Formula; Space group; lab value; Functional; Remark; Maximum zone-center phonon frequency (no LO-TO splitting) [cm^-1]
SiO2; P1; SiO2 (rutile (stishovite), P42/mnm): highest zone-centre phonon = 967 cm⁻¹ (Raman scattering); r2SCAN; without LO-TO splitting; 1207